Computed values

| Compound | Symmetry | System | Functional | Calculated E_g^dir [eV] | experiment |
|---|---|---|---|---|---|
| GaAlO3 | R3 | +0.75% biaxial strain in the (0001) plane | DFT (PBE) | 3.535 | GaAlO3 (alloy, R-3c): band gap 6.45 eV (film, XPS energy-loss onset) |
| Al2YSc3O9 | P3m1 | - | mBJ | 3.967 | - |
| SiO2 | I4_1/amd | pressurized to 9 GPa | HSE06 hybrid DFT | 9.574 | SiO2 (P42/mnm) at ambient pressure: optical gap 8.75 eV (single crystal, 290 K, optical absorption threshold) |
| pyrargyrite (Ag3SbS3) | - | (0001) biaxial strain, ε = -1.2% | HSE06@PBE | 1.466 | - |
| LiAg7O4 | C2/m | - | PBE0@PBE | 2.162 | - |
| ordered Ga0.5Al0.5N | R3m | - | HSE06@PBE | 3.802 | - |
| GeSe | - | two-dimensional crystal | DFT (PBE) | 1.144 | - |
| MoSeTe | P-6m2 | - | HSE06@PBE | 0.981 | - |